Simulation summary

compound, space group, measured, method, isotropic Eliashberg T_c (r2SCAN) [K]
Lu2NS, "P63/mmc, #194", -, isotropic Eliashberg theory in r2SCAN, 2.5
As2Hf, "Pnma, #62", -, isotropic Eliashberg theory in r2SCAN, 0.0
Lu3P2Se, P-3m1, -, isotropic Eliashberg theory in r2SCAN, 0.0
Ho5S7, "C2/m, #12", -, isotropic Eliashberg theory in r2SCAN, 0.0
PtTe, "R-3m, #166", "superconducting temperature = 0.57 K (by resistivity, susceptibility and heat capacity, on single crystals)", isotropic Eliashberg theory in r2SCAN, 0.2
perovskite LaO3Pd, -, -, isotropic Eliashberg theory in r2SCAN, 9.0
MgPd2Sb, "Fm-3m, #225", -, isotropic Eliashberg theory in r2SCAN, 2.6
HfZr3N4, R-3m, -, isotropic Eliashberg theory in r2SCAN, 12.7
Au2Nb3, "I4/mmm, #139", -, isotropic Eliashberg theory in r2SCAN, 1.1
B4LuNb2, "Immm, #71", -, isotropic Eliashberg theory in r2SCAN, 0.0
AlHf2Si, "Amm2, #38", -, isotropic Eliashberg theory in r2SCAN, 0.0
C2NV6, "P-31m, #162", -, isotropic Eliashberg theory in r2SCAN, 0.4
Dy2GaPd2, "Immm, #71", -, isotropic Eliashberg theory in r2SCAN, 0.8
GaPdSm, "Pnma, #62", -, isotropic Eliashberg theory in r2SCAN, 1.5
EuGe2-type CaSi2, -, "CaSi2 (α-ThSi2 type, I41/amd): superconducting temperature = 1.58 K", isotropic Eliashberg theory in r2SCAN, 0.0
La2Rh3Y2, "I213, #199", -, isotropic Eliashberg theory in r2SCAN, 1.3